DFT results

## B1 TiC
DFT-PBE results
density of states within about 0.2 eV of the Fermi level: 0.150 states/eV per atom
shear modulus (Hill average): 182.0 GPa
Young's modulus (Hill average): 440.2 GPa
elastic constant C11: 517.5 GPa
elastic constant C12: 119.5 GPa
elastic constant C44: 171.5 GPa
measured: shear modulus 186 GPa (single crystal, 298 K, carbon-deficient, C/Ti 0.91), Young's modulus 462 GPa (298 K), C11 500 GPa (cubic, single crystal, 298 K), C12 113 GPa (NaCl structure), C44 175 GPa (NaCl structure)

## Sn4S2SeTe [I-4m2, No. 119]
DFT-PBE results
formation energy: -0.3 eV per atom

## ZrSiO4 [F-43m, No. 216]
DFT-PBE results
remark: without LO-TO splitting
highest zone-center phonon: 1034 cm⁻¹
measured: ZrSiO4 (zircon, tetragonal, I41/amd): highest zone-centre phonon 1008 cm⁻¹ (Raman spectroscopy)

## MgGeO3 [C2/m, No. 12]
optB88-vdW results
volume: 11 Å³ per atom
measured: MgGeO3 (C2/c): volume 10.88 Å³/atom (293 K, diffraction)

## Cu5CdO6 [Cm]
DFT (r2SCAN) results
remark: doubtful: it includes the strain energy of another functional's geometry
formation energy: -0.7 eV per atom

## MgZrO3 [Cm, No. 8], -2.4% biaxial strain in the (001) plane
HSE06@PBE results
calculated band gap: 4.8 eV

## NaV2S4 [P2/m]
MACE-MPA-0 (machine-learned potential) results
volume: 19 Å³ per atom

## KCoHfF7 [Cmcm]
DFT (r2SCAN) results
largest spin moment on one atom: 2.770 μB

## ordered Si0.5Ge0.5 [R-3m, No. 166]
DFT (LDA) results
volume: 21 Å³ per atom

## ordered Ge0.5Si0.5O2 [P321, No. 150], +1% biaxial strain in the (0001) plane
DFT (r2SCAN) results
energy relative to the unstrained cell: 0.535 meV/atom
mean in-plane stress, positive in tension: 0.665 GPa

## ordered Hf0.5Ti0.5S2 [I-4m2, No. 119], +1.5% biaxial strain in the (100) plane
DFT (r2SCAN) results
volume: 22 Å³ per atom

## Co4InBi [P-6m2, No. 187]
PET-OMat-S (machine-learned potential) results
formation energy: 0.4 eV per atom